{"compound": "GaIn3P2As2", "space_group": "Pm, no. 6", "method": "PET-OMAD-S (machine-learned potential)", "incompressibility [GPa]": 61}
{"compound": "Si5C7", "space_group": "P1", "method": "GGA-PBE", "E_f [eV atom⁻¹]": 0.70}
{"compound": "Cu2SrSb2", "space_group": "P4/nmm, no. 129", "system": "(1 0 0) facet, 6.8 Å thick film", "method": "r2SCAN+D4", "calculated bandgap [eV]": 0.00, "expt.": "bulk Cu2SrSb2 (P4/nmm): band gap 0 eV (a metal, no gap)"}
{"compound": "HfZr2Ni3Al3", "space_group": "Amm2", "method": "DFT-LDA", "remark": "doubtful: it includes the strain energy of another functional's geometry", "E_f [eV atom⁻¹]": -0.68}
{"compound": "ScGe2SbTe5", "space_group": "P3m1, no. 156", "system": "substitutional chlorine on the tellurium site (Cl(Te)) (next to 6 Ge), x_Cl = 5%", "method": "rev-vdW-DF2", "remark": "doubtful: the moment doesn't fit the electron count, so bands are partly filled on this k-mesh", "net spin magnetization integrated over the cell [μB]": 0.547, "largest local spin magnetic moment μ_spin [μB]": 0.025}
{"compound": "ZrN", "space_group": "P63/mmc, no. 194", "method": "GGA-PBEsol", "volume per atom [A^3/atom]": 11.8, "expt.": "ZrN (Fm-3m): volume 11.99 Å³/atom (diffraction)"}
{"compound": "GaAlN2", "space_group": "Pmc21", "system": "(010) surface, 5.4 Å film", "method": "GGA-PBE", "electron affinity (EA) [eV]": 3.47}
{"compound": "Fe", "space_group": "Fm-3m, no. 225", "system": "neutral single vacancy (V(Fe)), 27-atom supercell, referenced to the pure elements", "method": "DFT-LDA", "remark": "doubtful: it includes the strain energy of another functional's geometry", "defect formation enthalpy ΔHf [eV]": 2.89, "expt.": "Fe (α, Im-3m): vacancy formation energy 1.6 eV (ferromagnetic)"}
{"compound": "FeSe", "space_group": "P4/nmm, no. 129", "system": "freestanding sheet, layer number N = 1", "method": "rev-vdW-DF2", "remark": "doubtful", "N(E) within ~0.2 eV of EF [states/eV per atom]": 0.719}
{"compound": "Ti4CN3", "space_group": "P4/mmm, no. 123", "system": "neutral nitrogen-on-carbon antisite (N(C)), 32-atom supercell, referenced to the pure elements", "method": "SevenNet-0 (machine-learned potential)", "defect formation enthalpy ΔHf [eV]": -1.72}
{"compound": "rock-salt EuO", "system": "(1 1 0) facet, 7.0 Å thick film", "method": "r2SCAN meta-GGA", "work function Φ [eV]": 2.47, "expt.": "EuO (Fm-3m): work function 1.8 eV"}
{"compound": "6H-ZnS", "system": "neutral interstitial zinc (Zn(i)), 36-atom supercell, S-rich conditions", "method": "PBE+D4", "remark": "doubtful: it includes the strain energy of another functional's geometry", "defect formation enthalpy ΔHf [eV]": 5.41}
{"compound": "ilmenite CdSnO3", "space_group": "R-3", "method": "GGA-PBE", "remark": "doubtful: it includes the strain energy of another functional's geometry", "E_f [eV atom⁻¹]": -1.31}
{"compound": "Ge2BiSbTe5", "space_group": "Cm, no. 8", "system": "(0 1 0) facet, 9.1 Å thick film", "method": "GGA-PBEsol", "work function Φ [eV]": 4.62}
{"compound": "chalcopyrite CuGaSe2", "space_group": "I-42d", "system": "(110) surface, 5.9 Å film", "method": "GGA-PBEsol", "electron affinity (EA) [eV]": 4.76, "expt.": "CuGaSe2 (I-42d): electron affinity 4 eV"}
{"compound": "VPBr", "space_group": "P63mc, no. 186", "method": "DFT-LDA", "remark": "doubtful: it includes the strain energy of another functional's geometry", "E_f [eV atom⁻¹]": -0.60}
{"compound": "HfY2GeO7", "space_group": "Cm, no. 8", "system": "(0 1 0) facet, 4.6 Å thick film", "method": "TPSS", "remark": "doubtful: it includes the strain energy of another functional's geometry", "γ_surf [J/m^2]": 1.24}
{"compound": "NbScSi4", "space_group": "Amm2, no. 38", "method": "GGA-PBE", "lattice constant a [Å]": 3.628, "cell parameter along the b axis [Å]": 3.638, "cell length c [Å]": 14.35, "density [g cm⁻³]": 4.386, "mean NN distance [Å]": 2.545, "min. internuclear distance [Å]": 2.397}
{"compound": "BaSr2Zr3O9", "space_group": "P-3m1", "method": "HSE06@PBE", "calculated bandgap [eV]": 5.09}
{"compound": "α-cristobalite GeO2", "space_group": "P41212", "system": "(001) surface, 10.8 Å film", "method": "GGA-PBE", "IP [eV]": 8.03}
{"compound": "BaH2", "space_group": "Pnma", "system": "(010) surface, 8.2 Å film", "method": "PBE0", "calculated bandgap [eV]": 4.06}
{"compound": "ScInN2", "space_group": "C2/m", "method": "PET-MAD-S 1.6 (machine-learned potential)", "wavenumber of the lowest-lying optical phonon at the Brillouin zone centre (negative if imaginary) [1/cm]": 130.7}
{"compound": "MoTi", "space_group": "Cmmm, no. 65", "system": "(0 1 0) facet, 11.7 Å thick film", "method": "GGA-PBE", "N(E) within ~0.2 eV of EF [states/eV per atom]": 1.226}
{"compound": "wurtzite AlSb", "space_group": "P63mc, no. 186", "system": "(11-20) facet, 8.7 Å thick film", "method": "r2SCAN meta-GGA", "mean NN distance [Å]": 2.647, "extent of the slab's atomic coordinates along the surface normal [Å]": 7.022, "min. internuclear distance [Å]": 2.626}